PBEsol run on ScCdSbTe [R3m] finished: volume = 34.5 Å³ per atom
MACE-MPA-0+D3(BJ) (machine-learned potential) run on Zn3MgTe4 [P-43m], under biaxial strain of +3% in the (110) plane finished: volume = 30.8 Å³ per atom
r²SCAN+D3(BJ) run on 3R-WS2 [R3m] finished: calculated smallest direct gap = 1.966 eV; vs lab value: smallest direct gap 2.06 eV (3R, 77 K, A exciton transition energy, exciton binding not added)
PBEsol run on Al3Ga3P2Sb4 [P3m1] finished: lowest optical phonon at the zone centre (negative if imaginary) = 31.58 cm⁻¹
r²SCAN+SOC run on Hf3S3Se2Te [Cm] (remark: doubtful: it includes the strain energy of another functional's geometry) finished: formation energy = -1.58 eV per atom
SevenNet-0 (machine-learned potential) run on Si2ClF5 [I4mm] (remark: doubtful: it relaxed to a cell whose proportions differ from the given one's by over 8%) finished: volume = 23.4 Å³ per atom
r2SCAN run on monoclinic HfO2 [P21/c] finished: calculated smallest direct gap = 4.666 eV; vs lab value: smallest direct gap 5.61 eV (monoclinic, powder, 300 K, diffuse reflectance)
HSE06 run on Cu2TlRbI4 [I222] finished: density = 4.570 g/cm³, mean distance to the nearest neighbour = 2.731 Å, lattice constant a = 8.452 Å, lattice constant b = 8.994 Å, lattice constant c = 8.838 Å, mean distance from Cu to its 3 nearest neighbours = 2.581 Å